Lithium on the cadmium site (LiCd) (next to 1 S and 3 Se) in Cd2Zn2S3Se (P3m1) (1 in 8) was studied in GGA-PBEsol, where its lattice constant a equals 3.922 Å, its lattice constant c equals 13.27 Å, its mean distance from the doped site to its 4 nearest neighbours equals 2.429 Å and its change in volume per atom equals -2.146 %.
Within GGA-PBEsol, a (010) film of NiSi (about 10 Å thick, with Co for the outermost Ni) is found to have a work function of 4.99 eV.
TaNbW2CN3 (P4mm) was studied in GGA-PBEsol, where its density of states within about 0.4 eV of the Fermi level equals 0.370 states/eV per atom.
Within LDA, Fe3NiB2 (Fmm2) is found to have a volume of 8.3 Å³/atom.
ordered TaAs0.25P0.75 (C2) was studied in HSE (remark: doubtful: it includes the strain energy of another functional's geometry), where its energy of mixing from TaAs and TaP in the I41md structure equals 12.64 meV/atom.
Bi substituting for Te (next to 3 Re) in ReMoS2Te2 (P3m1) (1 in 8) was studied in rSCAN (remark: doubtful: it includes the strain energy of another functional's geometry), where its substitution energy equals -0.22 eV.
the (110) Li3Cl2I surface (I4/mmm) (5.5 Å film) was studied in r²SCAN, where its calculated band gap equals 5.92 eV.
Within HSE06@PBE, a freestanding sheet of ordered GaTe0.5Se0.5 (R3m) (3 layers) is found to have a calculated band gap of 1.16 eV. Measurements on GaTe0.5Se0.5 (alloy, monoclinic, C2/m) find a band gap of 1.8 eV (nanostructure, photoluminescence).
Within GGA-PBE, the (10-10) surface of LiAg (P63/mmc) (7.6 Å film) is found to have a mean distance to the nearest neighbour of 2.729 Å, a distance between the film's outermost nuclei of 7.112 Å and a shortest distance between two atoms of 2.662 Å.
The (110) surface of Ru (Fm-3m) (9.3 Å film) was studied in EAM (force field), where its surface energy equals 2.90 J/m2.
Within r²SCAN, the (110) surface of zinc-blende AlAs (F-43m) (16.1 Å film) is found to have a calculated band gap of 1.31 eV. As measured, bulk AlAs (F-43m) has a band gap of 2.16 eV (298 K).
A freestanding sheet of HfSeTe (P3m1) (1 layer) was studied in PET-MAD-S 1.6 (machine-learned potential) (remark: doubtful: it includes the strain energy of another functional's geometry), where its energy of formation equals -1.24 eV/atom.